DFT results

Compound & Space group & System & Method & Remark & Result & expt. \\
\hline
LiBaBi & P-62m & - & r2SCAN+rVV10 & - & net magnetization 0.00 μB/atom & - \\
rock-salt AgBr & Fm-3m & - & r2SCAN+rVV10 & - & formation enthalpy -0.44 eV/atom & formation enthalpy = -23.99 kcal/mol (298 K) \\
Cs$_{2}$MnI$_{4}$ & P2$_{1}$/m, monoclinic & - & PBE & - & calculated direct gap E$_{g}$^dir 2.22 eV & - \\
Os2WTe3 & P4/mmm & - & r2SCAN & - & volumetric mass density 11.18 g cm⁻³; ΔE vs. competing phases 1595 meV per atom; atomization energy per atom 3.69 eV/atom; total DOS at the Fermi energy 1.07 per eV per atom & - \\
Tl$_{2}$MgO$_{4}$ & Fd$\bar{3}$m, cubic & - & r2SCAN & - & average volume per atom 14.0 A^3/atom & - \\
ScNp$_{2}$O$_{6}$ & Immm, orthorhombic & - & r2SCAN & - & net magnetization 0.56 μB/atom & - \\
stannite CZGS & - & - & DD-r2SCANH with spin-orbit coupling & - & DD-r2SCANH minimum direct gap minus fundamental gap 0.00 eV & - \\
Na3Ti4F18 & R-3 & - & r2SCAN & the magnetic order is undecided & net magnetization 0.04 μB/atom & - \\
PtBe2 & I4/mmm & - & r2SCAN & - & formation enthalpy -0.33 eV/atom & - \\
BaNiCo$_{3}$O$_{8}$ & R$\bar{3}$m, rhombohedral & double counting: following, kelvin: 600 & PBEsol+DMFT at 600 K & - & proportion of states on the magnetic ions at that gap's poorer edge 0.0 % & - \\
Pb2TiTcO6 & Pc & - & r2SCAN & - & volumetric mass density 8.67 g cm⁻³; ΔE vs. competing phases 5 meV per atom; atomization energy per atom 5.38 eV/atom & - \\
AsSBr & P2$_{1}$/c, monoclinic & - & r2SCAN+D4 & - & net magnetization 0.00 μB/atom & - \\
PtTh$_{2}$Cl$_{2}$ & P$\bar{3}$m1, trigonal & - & r2SCAN+rVV10 & - & average volume per atom 28.5 A^3/atom & - \\
Fe6O5Cl8 & Cm & - & r2SCAN+U & - & volumetric mass density 2.79 g cm⁻³ & - \\
Co$_{2}$PdTa$_{4}$Se$_{12}$ & C2/m, monoclinic & - & r2SCAN+rVV10 & - & Se-p fraction of N(E$_{F}$) 35 % & - \\
half-Heusler lithium zinc nitride & - & - & HSE06 & - & calculated direct gap E$_{g}$^dir 1.90 eV & band gap = 1.91 eV (at an unstated temperature) \\
titanium(II) oxide & P$\bar{6}$2m, hexagonal & - & r2SCAN+U & - & net magnetization 0.00 μB/atom & - \\
lithium orthogermanate & Cmcm, orthorhombic & - & r2SCAN+rVV10 & - & formation enthalpy -2.18 eV/atom & - \\
Li$_{2}$MgFeH$_{6}$ & P$\bar{3}$m1, trigonal & - & r2SCAN & - & average volume per atom 9.4 A^3/atom & - \\
YNbN2I2 & C2/m & - & HSE06 & - & calculated energy gap 2.70 eV & - \\
NdMg$_{2}$Si$_{2}$ & P4/mmm, tetragonal & - & r2SCAN & - & average volume per atom 20.9 A^3/atom & - \\
K5ZnAs2Br & P3m1 & - & r2SCAN & - & formation enthalpy -0.87 eV/atom & - \\
molybdenum(III) iodide & R$\bar{3}$, rhombohedral & - & r2SCAN+U+rVV10 & - & average volume per atom 36.7 A^3/atom & - \\
Sc$_{7}$U$_{2}$S$_{10}$ & Pm, monoclinic & - & r2SCAN & - & net magnetization 0.00 μB/atom & - \\
Ag$_{5}$Sb$_{2}$Sm & P4/nmm & - & r2SCAN & - & formation enthalpy -0.36 eV/atom & - \\
GdMgAu$_{2}$ & I4/mmm, tetragonal & - & r2SCAN+rVV10 & - & volumetric mass density 11.54 g cm⁻³; atomization energy per atom 4.14 eV/atom; total DOS at the Fermi energy 0.519 per eV per atom & - \\
Na4LiCoS4 & I222 & - & r2SCAN & - & maximum on-site magnetic moment 2.54 Bohr magnetons; net magnetization 0.00 T; magnetic energy difference ΔE = E$_{other}$ − E$_{FM}$ (lowest-energy other order) -16 meV per magnetic atom & - \\
potassium monoferrite & I$\bar{4}$, tetragonal & - & r2SCAN+U & - & average volume per atom 15.9 A^3/atom & KFeO2 (Pbca): volume = 15.55 Å³/atom (diffraction) \\
Dy$_{4}$Rh$_{7}$Sn$_{6}$ & Im$\bar{3}$m, cubic & - & r2SCAN & 4f moments left out & net magnetization 0.00 μB/atom & - \\
LiMnAlO$_{4}$ & Imma, orthorhombic & - & r2SCAN+U & - & formation enthalpy -2.58 eV/atom & - \\
PBrCl$_{8}$ & Imm2, orthorhombic & - & r2SCAN+D4 & - & formation enthalpy -0.51 eV/atom & - \\
BaNdCr$_{2}$O$_{6}$ & P4/mmm, tetragonal & - & PBE & - & average volume per atom 11.8 A^3/atom & - \\